Task: estimate the DFT-LDA result for L12 Mg3In (space group Pm-3m).
Answer: V/N 21 Å^3/atom

In the lab, Cd0.25Zn0.75Se (alloy, F-43m) shows a band gap of 2.46 eV (film, 15 K, photoluminescence).
Q: What does HSE give for the S_Se defect (next to 4 Zn) in ordered Cd0.25Zn0.75Se (space group P-4m2) (1 in every 16 substituted)?
A: The calculated largest Eg near the Fermi energy is 2.043 eV and the calculated gap between the highest occupied and lowest unoccupied levels is 2.043 eV.

Q: What does r²SCAN give for Ba8Sr6Ir (space group R-3)?
A: The electronic DOS in a window of about ±0.4 eV centered on the Fermi energy is 1.228 states/eV per atom.

Task: estimate the r2SCAN+D3(BJ) result for VPt2S4Te2 (space group C2/m) (remark: doubtful).
Answer: electronic DOS in a window of about ±0.2 eV centered on the Fermi energy 0.293 states/eV per atom and spin polarisation in the vicinity of the Fermi level 61.49 %